DFT results

Q: What does RPBE give for a (20$\bar{1}$)-oriented surface of Y$_3$FeGe$_3$ (space group C2/m, no. 12)?
A: The RPBE-calculated nitrogen adsorption energy ΔE_N* is -0.34 eV.

Q: What does derived from HSE06, and from the study of doping limits (r²SCAN, against HSE06's band edges) give for lanthanum stannate (space group Fd$\bar{3}$m, no. 227)?
A: The energy difference between the n-type and p-type doping limits is 3.38 eV.

Task: estimate the r2SCAN meta-GGA result for ZnHfO$_3$ (space group R3c, no. 161).
Answer: computed bandgap 4.23 eV

Task: estimate the r²SCAN+rVV10 result for RbAg$_6$Te$_2$ (space group P4/mmm, no. 123).
Answer: magnetization M 0.00 μB per atom

Task: estimate the r2SCAN meta-GGA result for Mg8Rh4B (space group Fd-3m).
Answer: magnetization M 0.00 μB per atom

Q: What does HSE06, as a correction to r²SCAN+U+rVV10 give for a (001)-oriented surface of Cs$_2$NiO$_2$ (space group I4/mmm, no. 139) (remark: about 1.0 eV more on a face of like energy)?
A: The ionization potential from the HSE06 hybrid functional is 4.24 eV and the HSE06 electron affinity of the most stable surface is 0.06 eV.

Task: estimate the r2SCAN meta-GGA result for Ga$_2$SiSe (space group I$\bar{4}$2d, no. 122).
Answer: mass density 4.42 g/cc, energy relative to competing phases 37 meV atom⁻¹ and cohesive energy 3.53 eV atom⁻¹

Task: estimate the r2SCAN meta-GGA result for a ($\bar{3}$11)-oriented surface of NiHf$_{15}$O$_{32}$ (space group P1, no. 1) (no spin) (remark: may be polar).
Answer: E$_{surf}$ 1.39 J m⁻²

Task: estimate the a hydrogen-like model (on r²SCAN's band mass) result for Na substituting for Sr ($\mathrm{Na_{Sr}}$) in Sr$_2$BeN$_2$ (space group I4/mmm, no. 139) (remark: a hydrogen-like estimate).
Answer: acceptor charge transition level referenced to the VBM 0.06 eV and energy separation between the deepest defect level and the nearest band edge 0.06 eV

Q: What does r2SCAN meta-GGA give for a neutral vacancy on the Lu sublattice ($\mathrm{V_{Lu}}$) in BaLu$_2$O$_4$ (space group Cmcm, no. 63) (Lu-rich)?
A: The formation enthalpy is 12.28 eV.

Experimentally, Ga2AlN3 (alloy, P63mc) has a band gap of 4.09 eV (film, photoluminescence peak).
Q: What does HSE06 hybrid DFT give for Ga$_2$AlN$_3$ (space group Cmc2$_1$, no. 36)?
A: The computed E$_g$^dir is 4.02 eV, the mass density is 5.23 g/cc and the energy relative to competing phases is 2 meV atom⁻¹.

Q: What does the study of a defect (r²SCAN, against HSE06's band edges) give for Be substituting for Al ($\mathrm{Be_{Al}}$) in ordered AgAlSe$_{1.5}$S$_{0.5}$ (space group C2, no. 5)?
A: The dopant formation energy ΔE$_f$ at E$_F$ = E$_{VBM}$ + E$_g$/2 is 0.38 eV.